First-principles data

Compound, Symmetry, Case, Method, Remark, Result, measured
Co-Cu-Al compound CoCuAl2, P4/mmm, -, DFT (PBEsol), -, a 4.091 angstrom; unit-cell parameter c 2.871 angstrom; density 6.096 g/cm³; mean NN distance 2.499 angstrom, -
Fe-Co-Pt compound Fe6CoPt, P4/mmm, +3% biaxial strain in the (001) plane, DFT (PBEsol), -, a 4.166 angstrom; unit-cell parameter c 5.547 angstrom; density 10.16 g/cm³; mean NN distance 2.484 angstrom; shortest bond length from Fe to its first coordination sphere 2.466 angstrom; longest center-to-vertex distance in the Fe coordination polyhedron 2.946 angstrom, -
lanthanum copper titanium oxide La2CuTiO6, P4/mmm, at 6 GPa, DFT (PBEsol), -, a 3.811 angstrom; unit-cell parameter c 7.892 angstrom; density 7.029 g/cm³; mean NN distance 2.044 angstrom; avg. NN distance at the Cu site (6 neighbors) 1.955 angstrom, -
lead tin titanium oxide Pb3SnTi2O9, Pmm2, +1.2% biaxial strain in the (010) plane, DFT (PBE), -, a 3.912 angstrom; unit cell dimension b 11.49 angstrom; unit-cell parameter c 4.951 angstrom; density 7.314 g/cm³; mean NN distance 2.026 angstrom; shortest bond length from Pb to its first coordination sphere 2.468 angstrom, -
Li2SiO3, Cmc21, -2.4% biaxial strain in the (100) plane, DFT (LDA), -, a 9.421 angstrom; unit cell dimension b 5.165 angstrom; unit-cell parameter c 4.501 angstrom; density 2.728 g/cm³; mean NN distance 1.699 angstrom; shortest bond length from Li to its first coordination sphere 1.868 angstrom, "Li2SiO3 (Cmc21): a = 9.394, b = 5.404, c = 4.649 Å (298 K, diffraction, on the paper's own axes); unstrained Li2SiO3 (orthorhombic, Cmc21): density 2.478 g/cm³"
Ti4CN3, Pmmm, -2% biaxial strain in the (010) plane, DFT (LDA), -, a 2.912 angstrom; unit cell dimension b 4.229 angstrom; unit-cell parameter c 5.828 angstrom; density 5.679 g/cm³; mean NN distance 2.057 angstrom; shortest bond length from C to its first coordination sphere 2.056 angstrom, -
hafnium germanate (HfGeO4), Cmmm, -, DFT (PBEsol), -, a 6.499 angstrom; unit cell dimension b 6.627 angstrom; unit-cell parameter c 3.043 angstrom; density 7.984 g/cm³; mean NN distance 1.937 angstrom, -
MoSSe, P63mc, +1.5% biaxial strain in the (0001) plane, PBE+D3(BJ), -, a 3.260 angstrom; unit-cell parameter c 12.30 angstrom; density 6.072 g/cm³; mean NN distance 2.454 angstrom; shortest bond length from Mo to its first coordination sphere 2.415 angstrom; longest center-to-vertex distance in the Mo coordination polyhedron 2.534 angstrom, -
erbium europium silicide ErEu2Si4, Cmcm, -, PBE+U, -, a 4.202 angstrom; unit cell dimension b 10.94 angstrom; unit-cell parameter c 13.50 angstrom, -
Na4SiGeO6, Cm, at 9 GPa, DFT (PBE), -, a 6.013 angstrom; unit cell dimension b 10.50 angstrom; unit-cell parameter c 4.699 angstrom; density 3.231 g/cm³; mean NN distance 1.849 angstrom; shortest bond length from Na to its first coordination sphere 2.192 angstrom, -
Gd2HgSi3, P6/mmm, -, PBE+U, -, a 8.403 angstrom; unit-cell parameter c 4.143 angstrom, -
potassium sodium molybdenum fluoride K2NaMoF6, Fm-3m, -, DFT (PBE), -, a 8.642 angstrom; density 3.202 g/cm³; mean NN distance 2.282 angstrom, "a = 8.5 Å (elpasolite, powder diffraction), density 3.2 g/cm³ (elpasolite, powder)"
HfSiO4, Fmmm, -2.4% uniaxial strain along [010], DFT (r2SCAN), -, a 5.592 angstrom; unit cell dimension b 13.16 angstrom; unit-cell parameter c 15.15 angstrom; density 3.224 g/cm³; mean NN distance 1.715 angstrom; shortest bond length from Hf to its first coordination sphere 1.907 angstrom, "unstrained HfSiO4 (hafnon (zircon type), I41/amd): density 6.97 g/cm³"
In-Sn compound InSn, Cmme, -, DFT (PBE), -, a 4.573 angstrom; unit cell dimension b 4.631 angstrom; unit-cell parameter c 10.56 angstrom; density 6.937 g/cm³; mean NN distance 3.254 angstrom; shortest bond length from In to its first coordination sphere 3.254 angstrom, -
Fe-Co-Ni compound Fe5Co4Ni, R-3m, +2.25% biaxial strain in the (0001) plane, DFT (PBEsol), -, a 4.047 angstrom; unit-cell parameter c 23.93 angstrom; density 8.419 g/cm³; mean NN distance 2.386 angstrom; shortest bond length from Ni to its first coordination sphere 2.407 angstrom; longest center-to-vertex distance in the Ni coordination polyhedron 2.475 angstrom, -
lead hafnium titanium oxide Pb2HfTiO6, Fm-3m, -, DFT (PBEsol), -, a 8.041 angstrom; density 9.412 g/cm³; mean NN distance 2.143 angstrom, -
platinum telluride PtTe, R-3m, +1% biaxial strain in the (0001) plane, PBE+D3(BJ), -, a 4.005 angstrom; unit-cell parameter c 19.42 angstrom; density 11.92 g/cm³; mean NN distance 2.613 angstrom; shortest bond length from Te to its first coordination sphere 2.613 angstrom; longest center-to-vertex distance in the Te coordination polyhedron 2.613 angstrom, "unstrained PtTe (R-3m): a = 3.963, c = 19.98 Å (diffraction)"
α-nickel monosulfide, -, +2% uniaxial strain along [1-100], DFT (PBEsol), -, a 3.446 angstrom; unit-cell parameter c 5.063 angstrom; density 5.888 g/cm³; mean NN distance 2.331 angstrom; shortest bond length from S to its first coordination sphere 2.331 angstrom; longest center-to-vertex distance in the S coordination polyhedron 2.371 angstrom, "unstrained NiS (NiAs type, P63/mmc): density 5.5 g/cm³; unstrained NiS (β, NiAs type, P63/mmc): a = 3.443, c = 5.362 Å (quenched from 600 °C, X-ray powder diffraction)"
Fe2SSe, P4mm, -, PBE+D3(BJ), doubtful, a 3.609 angstrom; unit-cell parameter c 5.086 angstrom; density 5.582 g/cm³; mean NN distance 2.186 angstrom, -
Pb2SiN2Cl2, C2/m, at 4 GPa, rVV10, -, a 11.23 angstrom; unit cell dimension b 3.722 angstrom; unit-cell parameter c 6.573 angstrom; density 6.583 g/cm³; mean NN distance 2.162 angstrom; shortest bond length from N to its first coordination sphere 1.665 angstrom, -
wurtzite copper(I) hydride, -, -, DFT (PBEsol), -, a 2.820 angstrom; unit-cell parameter c 4.484 angstrom; density 6.942 g/cm³; mean NN distance 1.711 angstrom, "a = 2.89, c = 4.61 Å (wurtzite, X-ray and neutron diffraction), density 6.38 g/cm³ (298 K)"
tungsten titanium oxide WTiO4, P-421m, -, DFT (PBEsol), -, a 4.763 angstrom; unit-cell parameter c 5.727 angstrom; density 7.560 g/cm³; mean NN distance 1.962 angstrom; shortest bond length from O to its first coordination sphere 1.960 angstrom; longest center-to-vertex distance in the O coordination polyhedron 2.086 angstrom, -
BaClI, F-43m, -, DFT (PBEsol), -, a 7.798 angstrom; density 4.198 g/cm³; mean NN distance 3.377 angstrom, BaClI (Pnma): density 4.6 g/cm³ (Eu-doped)
lead gallium telluride PbGa4Te7, P-3m1, -, PBE+D3(BJ), -, a 4.130 angstrom; unit-cell parameter c 21.84 angstrom; density 7.100 g/cm³; mean NN distance 2.857 angstrom; shortest bond length from Te to its first coordination sphere 2.773 angstrom; longest center-to-vertex distance in the Te coordination polyhedron 3.187 angstrom, -